At the HSE06 hybrid DFT level, Cu<sub>2</sub>SeTe<sub>2</sub> (R-3m, no. 166) shows a calculated energy band gap of 0.00 eV. At the GGA-PBEsol level, BeCdSe2 (I-42d) shows a C13 of 51.02 GPa, a C33 of 79.51 GPa, a C44 of 38.07 GPa, a ν<sub>VRH</sub> of 0.303, a longitudinal acoustic velocity (polycrystalline average) of 4.382 km s⁻¹ and a transverse elastic wave velocity in the polycrystal of 2.328 km s⁻¹. According to r2SCAN meta-GGA, α-tin monosulfide (Pnma, no. 62) has a B<sub>0</sub> of 25 GPa. As measured, it has a bulk modulus of 36.6 GPa (synchrotron powder XRD under pressure). According to DFT-LDA, YCuSnS3 (P21/m) (remark: doubtful: it includes the strain energy of another functional's geometry) has a formation enthalpy of -1.20 eV/atom. According to SG4, CuKS (P-6m2, no. 187) has a volume of 21.1 Å³/atom. At the GGA-PBEsol level, LiHfRhSi (F-43m) (remark: doubtful) shows a directionally averaged hole effective mass (harmonic mean) of 0.911 m_0. According to GGA-PBEsol, N<sub>2</sub>Ta<sub>3</sub>V (P3m1, no. 156) has a C33 of 450.4 GPa, a C44 of 121.0 GPa, an intraband plasma frequency ω<sub>p</sub> (isotropic average) of 5.304 eV, a free-carrier plasma energy in the ab plane of 5.214 eV, a Drude plasma frequency for light polarized along c of 5.480 eV and a direction-averaged ρλ of 10.72 10⁻¹⁶ Ω m². According to GFN1-xTB (tight binding), cubic silicon nitride (uniaxially strained by +1.6% along [001]) has a volume of 9.1 Å³/atom. In experiments on unstrained Si3N4 (P63/m), the volume is 10.42 Å³/atom (diffraction). According to SevenNet-0 (machine-learned potential), Gd<sub>2</sub>PtRu<sub>3</sub> (R-3m, no. 166) has a formation enthalpy of -0.50 eV/atom. At the SCAN level, Cd<sub>3</sub>RhScZn (R3m, no. 160) (remark: doubtful: it includes the strain energy of another functional's geometry) shows a mixing energy relative to ScRhZn<sub>4</sub> and ScRhCd<sub>4</sub> in the F-43m structure of 35.85 meV atom⁻¹. At the r2SCAN meta-GGA level, ordered HfSi<sub>1.5</sub>Ge<sub>0.5</sub>C<sub>2</sub> (R3m, no. 160) (under 6 GPa) shows a lowest zone-centre optic mode frequency (negative when imaginary) of 38.88 cm⁻¹. At the SG4 level, ordered BaLaIn<sub>0.5</sub>Ga<sub>1.5</sub>Al<sub>2</sub> (I4mm, no. 107) shows an electronic DOS in a window of about ±0.4 eV centered on the Fermi energy of 0.722 states/eV per atom. At the r2SCAN meta-GGA level, KLa2TaS4O2 (P-1) (remark: without LO-TO splitting) shows a maximum zone-center phonon frequency (no LO-TO splitting) of 650 cm⁻¹. At the PBEsol+SOC level, GeSi2 (P3m1) (remark: doubtful: it includes the strain energy of another functional's geometry) shows a formation enthalpy of 0.02 eV/atom. According to MACE-MPA-0 (machine-learned potential), BaSr3Bi2O (Immm) has a G<sub>Hill</sub> of 21.51 GPa, a modulus of elasticity (Hill average) of 54.13 GPa, a highest Gamma-point phonon wavenumber of the calculated cell of 227.2 cm⁻¹, a ν<sub>VRH</sub> of 0.258, a longitudinal acoustic velocity (polycrystalline average) of 3.369 km s⁻¹ and a transverse elastic wave velocity in the polycrystal of 1.923 km s⁻¹. At the rVV10 level, AsKLi<sub>2</sub> (Pmmn, no. 59) shows a formation enthalpy of -0.63 eV/atom. At the r2SCAN meta-GGA level, Ga<sub>2</sub>S<sub>2</sub>Te (I4<sub>1</sub>md, no. 109) (+1.5% biaxial strain parallel to (110), zero out-of-plane strain) shows a mean NN distance of 2.361 Å, a min. Te–1NN distance of 2.566 Å and a longest Te–neighbour distance in the first coordination sphere of 2.566 Å. According to GGA-PBEsol, tetraindium triselenide (R-3m, no. 166) (in the unit cell of In<sub>4</sub>Te<sub>3</sub>) has an electronic DOS in a window of about ±0.2 eV centered on the Fermi energy of 0.459 states/eV per atom. At the TM level, AgAlZn<sub>2</sub> (I-4m2, no. 119) shows an electronic DOS in a window of about ±0.2 eV centered on the Fermi energy of 0.309 states/eV per atom and a Fermi-surface average of v<sub>F</sub> of 11.25 10⁵ m/s. At the HSE06 hybrid DFT level, Al<sub>2</sub>AsInP<sub>2</sub> (P3m1, no. 156) (under biaxial strain of +1.5% in the (10-10) plane) shows a calculated minimum vertical band gap of 1.646 eV. At the rSCAN level, ordered Sn<sub>0.125</sub>Si<sub>0.875</sub> (P-4m2, no. 115) (+2.4% biaxial strain parallel to (001), zero out-of-plane strain) shows a calculated minimum vertical band gap of 0.539 eV. According to HISS, Ti2Ru3Al (P4/mmm) has an electronic DOS in a window of about ±0.2 eV centered on the Fermi energy of 0.306 states/eV per atom. At the rVV10 level, ordered BiSeI<sub>0.25</sub>Br<sub>0.5</sub>Cl<sub>0.25</sub> (Cm, no. 8) shows a B<sub>0</sub> of 22 GPa. At the r2SCAN meta-GGA level, Ti8Mo2NiPt (I4/mmm) (-0.75% biaxial strain in the (100) plane) (remark: without LO-TO splitting) shows a maximum zone-center phonon frequency (no LO-TO splitting) of 295 cm⁻¹. At the LDA (VWN) level, CuNbRhRu (Pmmm, no. 47) (in the unit cell of NbRuNiCu) shows an electronic DOS in a window of about ±0.2 eV centered on the Fermi energy of 0.892 states/eV per atom and a Fermi-surface average of v<sub>F</sub> of 2.839 10⁵ m/s. According to PET-OMat-S (machine-learned potential), BaIrTe (P-6m2, no. 187) has a volume of 29.4 Å³/atom. According to r2SCAN meta-GGA, ilmenite-type zinc metatitanate (remark: without LO-TO splitting) has a maximum zone-center phonon frequency (no LO-TO splitting) of 705 cm⁻¹. At the r2SCAN meta-GGA level, ordered AlSb<sub>0.5</sub>As<sub>0.5</sub> (P-4m2, no. 115) (superlattice, 4/4 stacking) shows a Tr(κ<sub>L</sub>)/3 at room temperature of 33.35 W/(m K), a lattice contribution to the thermal conductivity normal to the c axis at room temperature of 39.50 W/(m K), a lattice thermal conductivity κ<sub>L</sub> along c at room temperature of 21.05 W/(m K) and a κ<sub>l</sub>,avg (300 K, no isotope scattering) of 33.99 W/(m K). According to r2SCAN meta-GGA, C<sub>7</sub>Ge<sub>4</sub>Si (P3m1, no. 156) has an electronic DOS in a window of about ±0.4 eV centered on the Fermi energy of 0.102 states/eV per atom. According to MS-B86bl, IGZO (R3m, no. 160) (under 10 GPa) has a calculated minimum vertical band gap of 1.625 eV. When InGaZnO4 (R-3m) at ambient pressure is measured, the band gap is 3.27 eV (powder, optical gap). According to TASK, MgTl2SiTe4 (I-42m) (+1.5% uniaxial strain along [100]) has a calculated energy band gap of 1.68 eV. According to r2SCAN+D3(BJ), ordered Sr<sub>0.5</sub>Ca<sub>0.5</sub> (R-3m, no. 166) (in the unit cell of BaCa) has an electronic DOS in a window of about ±0.2 eV centered on the Fermi energy of 1.271 states/eV per atom and a Fermi-surface average of v<sub>F</sub> of 3.987 10⁵ m/s.